Computed values

GaBAs2 [R3m]
functional: SevenNet-0 (machine-learned potential)
remark: without LO-TO splitting
highest optical phonon frequency at Γ: 534 cm^-1

VRe3 [Cmmm]
functional: PET-OMat-S (machine-learned potential)
remark: without LO-TO splitting
highest optical phonon frequency at Γ: 260 cm^-1

AuSbSeTe [P3m1]
functional: DFT (PBE)
remark: without LO-TO splitting
highest optical phonon frequency at Γ: 134 cm^-1

Na4MgTe2Cl2 [I4/mmm], -0.75% uniaxial strain along [110]
functional: DFT (PBE)
remark: without LO-TO splitting
highest optical phonon frequency at Γ: 283 cm^-1

Cd2SeTe [P3m1]
functional: DFT (PBE)
remark: without LO-TO splitting
highest optical phonon frequency at Γ: 164 cm^-1

Ba2ZrTiO6 [Fm-3m]
functional: DFT (PBEsol)
remark: without LO-TO splitting
highest optical phonon frequency at Γ: 779 cm^-1

B2 ruthenium aluminide [Pm-3m], +1% biaxial strain in the (111) plane
functional: r2SCAN meta-GGA
remark: without LO-TO splitting
highest optical phonon frequency at Γ: 331 cm^-1

HoAgTe2 [I41/amd]
functional: MACE-MPA-0 (machine-learned potential)
remark: without LO-TO splitting
highest optical phonon frequency at Γ: 129 cm^-1

NaLiCu2Se2 [P4mm], +1.5% uniaxial strain along [001]
functional: DFT (PBEsol)
remark: without LO-TO splitting
highest optical phonon frequency at Γ: 224 cm^-1

HfNbC2 [P4/mmm]
functional: r2SCAN meta-GGA
remark: without LO-TO splitting
highest optical phonon frequency at Γ: 615 cm^-1

3C-aluminum nitride
functional: r2SCAN meta-GGA
remark: without LO-TO splitting
highest optical phonon frequency at Γ: 664 cm^-1
experiment: AlN (F-43m): highest zone-centre phonon = 646 cm⁻¹ (film, infrared spectroscopic ellipsometry)

Ti2N2ClBr [Pmm2], -1.5% biaxial strain in the (001) plane
functional: PBE+D3(BJ)
remark: without LO-TO splitting
highest optical phonon frequency at Γ: 684 cm^-1

CsNaMnH6 [F-43m]
functional: DFT (PBE)
remark: without LO-TO splitting
highest optical phonon frequency at Γ: 1676 cm^-1

Sc2ZrSiO7 [Cmc21]
functional: SevenNet-0+D3(BJ) (machine-learned potential)
remark: without LO-TO splitting
highest optical phonon frequency at Γ: 964 cm^-1

SrAl2ZrO6 [P4/mmm]
functional: SevenNet-l3i5 (machine-learned potential)
remark: without LO-TO splitting
highest optical phonon frequency at Γ: 874 cm^-1

SbTaC2 [R3m]
functional: DFT-LDA
remark: without LO-TO splitting
highest optical phonon frequency at Γ: 740 cm^-1

rhombohedral aluminum fluoride, +3% biaxial strain in the (0001) plane
functional: DFT (PBEsol)
remark: without LO-TO splitting
highest optical phonon frequency at Γ: 701 cm^-1

NaLiTaNbO6 [C2]
functional: MACE-MPA-0 (machine-learned potential)
remark: without LO-TO splitting
highest optical phonon frequency at Γ: 735 cm^-1

hcp nickel
functional: DFT-LDA
remark: without LO-TO splitting
highest optical phonon frequency at Γ: 319 cm^-1

Bi3Te2Se [P3m1]
functional: PET-OMat-S+D3(BJ) (machine-learned potential)
remark: without LO-TO splitting
highest optical phonon frequency at Γ: 155 cm^-1

Ga5AlN6 [Cm]
functional: SevenNet-l3i5 (machine-learned potential)
remark: without LO-TO splitting
highest optical phonon frequency at Γ: 698 cm^-1

hcp copper, +2% biaxial strain in the (0001) plane
functional: r2SCAN meta-GGA
remark: without LO-TO splitting
highest optical phonon frequency at Γ: 248 cm^-1

Zr2PdPtGeSi [Pmm2]
functional: PET-OMat-S (machine-learned potential)
remark: without LO-TO splitting
highest optical phonon frequency at Γ: 281 cm^-1

cubic cesium lead bromide [Pm-3m], +3.6% shear strain between [001] and [110]
functional: DFT (PBEsol)
remark: without LO-TO splitting
highest optical phonon frequency at Γ: 94 cm^-1

LaLuSc2O6 [P-3m1]
functional: MACE-MPA-0 (machine-learned potential)
remark: without LO-TO splitting
highest optical phonon frequency at Γ: 660 cm^-1

CdHgSTe [R3m], +1.5% biaxial strain in the (0001) plane
functional: Stillinger-Weber (force field)
remark: without LO-TO splitting
highest optical phonon frequency at Γ: 320 cm^-1

Bi4Sn [I4/mmm]
functional: PET-OMAD-S (machine-learned potential)
remark: without LO-TO splitting
highest optical phonon frequency at Γ: 78 cm^-1

CdCaF4 [Cmmm]
functional: PBE+U
remark: without LO-TO splitting
highest optical phonon frequency at Γ: 425 cm^-1

Sr2HfGeO6 [Fm-3m]
functional: PBEsol+U
remark: without LO-TO splitting
highest optical phonon frequency at Γ: 836 cm^-1

Al5PAs4 [I-4], -1.5% biaxial strain in the (001) plane
functional: PET-OMat-S+D3(BJ) (machine-learned potential)
remark: without LO-TO splitting
highest optical phonon frequency at Γ: 426 cm^-1

NbB2 [P6/mmm], on the lattice of ZrB2
functional: DFT (PBEsol)
remark: without LO-TO splitting
highest optical phonon frequency at Γ: 721 cm^-1

tantalum arsenide [I41md], +1.6% biaxial strain in the (001) plane
functional: r2SCAN meta-GGA
remark: without LO-TO splitting
highest optical phonon frequency at Γ: 256 cm^-1
experiment: unstrained TaAs (non-centrosymmetric body-centred tetragonal, I41md): highest zone-centre phonon = 260.9 cm⁻¹ (single crystal, 300 K, polarized Raman scattering)